formula  space group  system  functional  remark  result  measured
Mn4C2PSe  P-6m2  -  DFT (PBEsol)  -  heat of formation -0.2 eV/atom  -
Au4Zr  I4/m  (001) biaxial strain, ε = +1%  DFT (r2SCAN)  -  unit-cell parameter a 6.695 Å; lattice parameter c 4.042 Å; crystal density 16.11 g/cc; mean nearest-neighbour distance 2.875 Å; shortest bond length from Au to its first coordination sphere 2.864 Å; maximum distance from Au to its first-shell neighbors 3.072 Å  -
HgLi2SiSe4  Pmn21  -  PET-OMAD-S (machine-learned potential)  -  lowest zone-center optical phonon frequency (negative if imaginary) 27.80 cm^-1  -
Hf3NbO8  Cmmm  -  PET-MAD-S 1.6 (machine-learned potential)  -  V/N 11 Å³ per atom  -
GaRhLi2  F-43m  (001) biaxial strain, ε = -1.2%  N12  -  V/N 13 Å³ per atom  unstrained GaRhLi2 (F-43m): volume = 13.72 Å³/atom (diffraction)
Y2Mn2Ga2B  C2/m  -  hybrid DFT (HSE06)  doubtful: it includes the strain energy of another functional's geometry  heat of formation 0.2 eV/atom  -
C10H10O4Se2  P-1  at the lattice parameters of C10H10O4S2  TPSSh  -  calculated VBM–CBM gap 3.5 eV  -
Cs2SCl2Br4  I4/mmm  -  PET-OMat-S+D3(BJ) (machine-learned potential)  -  elastic tensor component C44 8.34 GPa; polycrystalline Poisson's ratio ν (Hill average) 0.264; speed of sound (longitudinal, polycrystalline) 2.371 km s⁻¹; polycrystalline transverse sound velocity 1.342 km s⁻¹; θD from elastic constants 139.0 K  -
BeMg5SSe5  R3  -  DFT (r2SCAN)  -  lowest zone-center optical phonon frequency (negative if imaginary) 65.82 cm^-1  -
C2N2Se3  Pnma  external pressure of 2 GPa  r2SCAN+D4  -  average electron effective mass 0.63 m_0  -
Zn3HgSe4  Fmm2  Aem2 order  hybrid DFT (HSE06)  -  heat of formation -0.7 eV/atom  -
Bi2SnHg  I-42d  -  PET-OMAD-S (machine-learned potential)  -  V/N 38 Å³ per atom  -
Ga4Nb3Ti  Pmm2  -  DFT (PBEsol)  -  K0 160 GPa  -
Mo2Ta2ZrC5  C2/m  (100) biaxial strain, ε = +3%  PET-OMat-S (machine-learned potential)  -  V/N 12 Å³ per atom  -
TaLaCa2O6  R-3  -  SevenNet-l3i5 (machine-learned potential)  -  K0 119 GPa  -
AlGa3N3Sb  Pm  -  hybrid DFT (HSE06)  doubtful: it includes the strain energy of another functional's geometry  heat of formation -0.3 eV/atom  -
SrO4  P2/m  -  DFT (r2SCAN)  doubtful: a missing or small moment may come from starting with too little spin, or none  heat of formation -1.0 eV/atom  -
C18H4F4N4O4  P-1  -  r2SCAN+D4  -  low-frequency dielectric constant 4  -
Zn3SeTe2  C2/c  -  DFT (PBEsol)  -  D(E) averaged from about 0.4 eV below to about 0.4 eV above EF 0.371 states/eV per atom  -
PdTi2Sb3  P-4m2  -  DFT (PBEsol)  -  heat of formation -0.5 eV/atom  -
CoRu3MoTi3  P4mm  -  DFT (r2SCAN)  -  magnetization M 0.3 μB per atom  -
ordered Mg0.25Zn0.75O  Pm  +0.75% [001] uniaxial strain  DFT (PBEsol)  -  V/N 12 Å³ per atom  -
AuRhCo  P4/nmm  -  DFT (PBEsol)  -  heat of formation 0.1 eV/atom  -
TiNi  P31m  external pressure of 2 GPa  DFT (PBEsol)  -  D(E) averaged from about 0.4 eV below to about 0.4 eV above EF 1.159 states/eV per atom; largest atomic spin magnetic moment 0.002 μB  -
Ag2SmGe2  I4/mmm  -  DFT (r2SCAN)  -  V/N 21 Å³ per atom  -
RhBaO6I  P312  -  r2SCAN+rVV10  -  V/N 15 Å³ per atom  -
GeSe  P63/mmc  -1.2% biaxial strain in the (10-10) plane  OFR2  -  V/N 22 Å³ per atom  unstrained GeSe (Pnma): volume = 22.91 Å³/atom (diffraction)
Pb3Ru4Mn  I4/mmm  (001) biaxial strain, ε = +1.6%  AM05  -  D(E) averaged from about 0.4 eV below to about 0.4 eV above EF 0.716 states/eV per atom; largest atomic spin magnetic moment 3.561 μB  -
GaAlCu3NiHf2  P3m1  (0001) biaxial strain, ε = +0.75%  PET-OMat-S (machine-learned potential)  -  V/N 15 Å³ per atom  -
ordered Ta0.5Nb0.5WCo4  P3m1  -4.5% [1-100] uniaxial strain  PET-OMat-S (machine-learned potential)  -  strain energy per atom 26.57 meV per atom; tension-positive uniaxial stress -15.53 GPa  -
Hg6PbMgSe8  Pm  at the lattice parameters of CdPbHg6Se8  hybrid DFT (HSE06)  -  calculated minimum direct energy gap 1.183 eV; median of the energy distribution of optical transitions 4.163 eV  -
Sn2ZnSe3  Immm  -  hybrid DFT (HSE06)  -  calculated VBM–CBM gap 0.0 eV  -